Simulation summary

Formula & Symmetry & Case & Theory & Cell volume per atom [Å3/atom] & lab value \\
\hline
Ti2LaKO6 & No. 123 & - & MACE-MPA-0+D3(BJ) (machine-learned potential) & 12.0 & - \\
Sn3ZrS8 & No. 166 & - & AM05 & 23.5 & - \\
orthorhombic lanthanum indate & - & +1.5% uniaxial strain parallel to [010] & MACE-MPA-0 (machine-learned potential) & 14.5 & unstrained LaInO3 (Pnma): volume 13.97 Å³/atom (295 K, diffraction) \\
Ti3SrBa2O9 & No. 65 & external pressure of 8 GPa & PBE & 12.2 & - \\
ZnMg2O3 & No. 164 & +0.8% uniaxial strain parallel to [1-100] & LDA & 9.4 & - \\
tantalum ditelluride & No. 166 & -1.5% uniaxial strain parallel to [11-20] & LDA & 25.4 & unstrained TaTe2 (C2/m): volume 26.32 Å³/atom (diffraction) \\
Ti4Si3Ge & No. 47 & ε_biax = -1% in the (010) plane & PET-OMat-S (machine-learned potential) & 15.0 & - \\
Ni4Y3Ge4 & No. 71 & - & PBE & 16.9 & - \\
Al2PAs & P3m1 & - & r²SCAN & 21.7 & - \\
Ti3Zr3Hf2N8 & No. 10 & - & PBEsol & 10.8 & - \\
HgMgI4 & No. 115 & - & PBE+D3(BJ) & 39.9 & - \\
GaIn2ScO6 & No. 146 & ε_biax = +0.75% in the (0001) plane & MACE-MPA-0 (machine-learned potential) & 12.2 & - \\
Ni3CoSi8 & No. 47 & +1.2% uniaxial strain parallel to [001] & PBEsol & 12.9 & - \\
CoNi2Si & Fm-3m & - & SevenNet-l3i5 (machine-learned potential) & 10.5 & - \\
SiO2 & C2/c & -0.8% biaxial strain in the (010) plane & non-SCC DFTB (tight binding) & 13.6 & unstrained SiO2 (C2/c): volume 17.22 Å³/atom (diffraction) \\
GaIn4PAs4 & No. 107 & -4.5% uniaxial strain parallel to [100] & PBEsol & 21.6 & - \\